## ordered Zr0.5Ti0.5N (#123)
DFT-PBEsol results
bulk modulus: 276 GPa

## ordered Sn0.3Ge0.4Si0.3 (#8)
MACE-MPA-0 (machine-learned potential) results
bulk modulus: 60 GPa

## CeNi4Ge (Cmmm)
MACE-MPA-0 (machine-learned potential) results
bulk modulus: 151 GPa

## cubic ScN
DFT (LDA) results
bulk modulus: 229 GPa
experiment: bulk modulus 221 GPa (powder, synchrotron XRD in a diamond anvil cell to 53.9 GPa)